First-principles data

Calculations on CaMg₂Mn₆P₆ (No. 148) with r²SCAN+rVV10 yield an atomic volume of 17.9 Å^3/atom. With r2SCAN meta-GGA, we obtain for FeGa₂Se₄ (No. 111) an atomic volume of 24.2 Å^3/atom. Calculations on Sr₂CoOsO₆ (No. 87) with r2SCAN meta-GGA yield an atomic volume of 12.1 Å^3/atom. With DFT (PBE), we obtain for V₄SiSb₂ (No. 140) an atomic volume of 16.3 Å^3/atom. With r2SCAN meta-GGA, we obtain for LaTh₆Au₃ (No. 186) an atomic volume of 29.9 Å^3/atom. With rev-vdW-DF2, we obtain for TlAuTe (No. 51) an atomic volume of 30.8 Å^3/atom. With r2SCAN meta-GGA, we obtain for LaPt₅ (No. 191) an atomic volume of 18.8 Å^3/atom. As measured, LaPt5 (P6/mmm) has a volume of 18.42 Å³/atom (diffraction). Calculations on potassium trifluoroferrate(II) (No. 221) with r2SCAN meta-GGA yield an atomic volume of 13.8 Å^3/atom. Experiment gives it a volume of 13.98 Å³/atom (diffraction). Calculations on vanadium(IV) oxide(M2) (No. 12) with r²SCAN+U yield an atomic volume of 9.9 Å^3/atom. Experimentally, it has a volume of 11.42 Å³/atom (diffraction). With DFT (PBE), we obtain for RbCaSb (No. 129) an atomic volume of 41.7 Å^3/atom. Calculations on K2MgCoF6 (P4/mmm) with r²SCAN+U yield an atomic volume of 13.0 Å^3/atom. Calculations on tetragonal potassium trifluoromanganate (No. 140) with r²SCAN+U yield an atomic volume of 14.6 Å^3/atom. Measurements on KMnF3 (Pm-3m) find a volume of 14.70 Å³/atom (298 K, diffraction). With r²SCAN+D4, we obtain for monofluorosilane (No. 14) an atomic volume of 12.4 Å^3/atom. With DFT (PBE), we obtain for Er₂Rh₃Si (No. 166) (non-spin-polarized) an atomic volume of 17.2 Å^3/atom. Calculations on La₂RuP₂ (No. 129) with r2SCAN meta-GGA yield an atomic volume of 23.9 Å^3/atom. With DFT (PBE), we obtain for TaMoCN (No. 156) an atomic volume of 10.7 Å^3/atom. With DFT (PBE), we obtain for lead manganite (No. 194) an atomic volume of 12.2 Å^3/atom. With r²SCAN+rVV10, we obtain for SrLaNiO₄ (No. 107) an atomic volume of 12.8 Å^3/atom. Calculations on LiCr₂O₄ (No. 14) with r2SCAN meta-GGA yield an atomic volume of 9.4 Å^3/atom. Calculations on LaPt₂Si₂ (No. 129) with r2SCAN meta-GGA yield an atomic volume of 18.3 Å^3/atom. Calculations on BiThN₂I (No. 63) with r²SCAN+rVV10 yield an atomic volume of 22.6 Å^3/atom. Calculations on Rb₂MgBr₄ (No. 139) with r²SCAN+rVV10 yield an atomic volume of 33.4 Å^3/atom. Calculations on Sr₂VH₆ (No. 164) with DFT (PBE) yield an atomic volume of 11.8 Å^3/atom. Calculations on K2NaCrF6 (P4/mmm) with r²SCAN+U yield an atomic volume of 14.2 Å^3/atom. When K2NaCrF6 (Fm-3m) is measured, the volume is 14.17 Å³/atom (293 K, diffraction). With DFT (PBE), we obtain for ThUB₈ (No. 65) an atomic volume of 10.3 Å^3/atom. Calculations on ilmenite-type sodium metaniobate (No. 148) with r2SCAN meta-GGA yield an atomic volume of 12.8 Å^3/atom. Experiment gives it a volume of 12.83 Å³/atom (diffraction). Calculations on Ni₁₀Bi₁₁ (No. 12) with r²SCAN+rVV10 yield an atomic volume of 22.8 Å^3/atom. With r2SCAN meta-GGA, we obtain for PbBi2TiO6 (P21) an atomic volume of 16.3 Å^3/atom. Calculations on BaTi2Se4 (P-1) with r2SCAN meta-GGA yield an atomic volume of 26.6 Å^3/atom. Calculations on D024 HfPd3 (P63/mmc) with DFT (PBE) yield an atomic volume of 16.2 Å^3/atom. Measurements on it find a volume of 15.57 Å³/atom (diffraction). With DFT (PBE), we obtain for Y₂Ni₂In (No. 65) an atomic volume of 20.7 Å^3/atom. Calculations on LaCoIrSi₂ (No. 119) with DFT (PBE) yield an atomic volume of 17.1 Å^3/atom.